NpLiNa2I6 (R3, #146) by r2SCAN+U → volume 38.5 Å³ per atom
Rb3N2F9 (P321, #150) by r2SCAN+rVV10 → volume 20.5 Å³ per atom
1T-NiLi2O2 by r2SCAN+U → volume 8.3 Å³ per atom; vs observed: NiLi2O2 (Immm): volume 9.39 Å³/atom (diffraction)
AgFe4Zr5 (P4/mmm, #123) by r2SCAN → volume 17.1 Å³ per atom
AlIn4Mg3Ba2 (P-4m2, #115) by r2SCAN → volume 28.7 Å³ per atom
GaIr4La2Sb3 (P-4m2, #115) by r2SCAN → volume 21.0 Å³ per atom
C32H18F20O6U (P-1) by r2SCAN+rVV10 → volume 10.6 Å³ per atom
anatase-type SnO2 by r2SCAN → volume 13.6 Å³ per atom; vs observed: SnO2 (P42/mnm): volume 11.92 Å³/atom (diffraction)
PdCoCaGe2 (I-4m2, #119) by r2SCAN → volume 17.7 Å³ per atom
InAuPt2 (I4/mmm, #139) by r2SCAN → volume 16.8 Å³ per atom
MoTl2I2Cl4 (C2/m, #12) by r2SCAN+U+rVV10 → volume 30.4 Å³ per atom
monoclinic TbO2H by r2SCAN → volume 11.2 Å³ per atom
Cs2Pd(NO3)4 (P21/c) by r2SCAN → volume 17.5 Å³ per atom
TcHg2TlCl8 (P-1, #2) by r2SCAN+rVV10 → volume 25.8 Å³ per atom
SnSrN (P4/nmm, #129) by r2SCAN → volume 21.2 Å³ per atom
Cu2CaSi (R-3m, #166) by r2SCAN → volume 17.9 Å³ per atom
GaBiNa2Br6 (R3, #146) by r2SCAN+rVV10 → volume 31.7 Å³ per atom
KLiCoO3 (Cmcm) by r2SCAN+U → volume 11.8 Å³ per atom
HfTa3B4 (Pmm2) by r2SCAN → volume 11.6 Å³ per atom
WCeO4Br (Pc, #7) by r2SCAN+U → volume 16.5 Å³ per atom; vs observed: volume 16.59 Å³/atom (296 K, diffraction)
MoNi2Rh (Pnma) by r2SCAN → volume 12.4 Å³ per atom
PtLa4PS2 (P2/m, #10) by r2SCAN+rVV10 → volume 26.5 Å³ per atom
C15H12AuNO2 (P-1, #2) by r2SCAN+rVV10 → volume 10.2 Å³ per atom
Am (Fm-3m, #225) by r2SCAN → volume 33.7 Å³ per atom; vs observed: volume 29.30 Å³/atom (diffraction)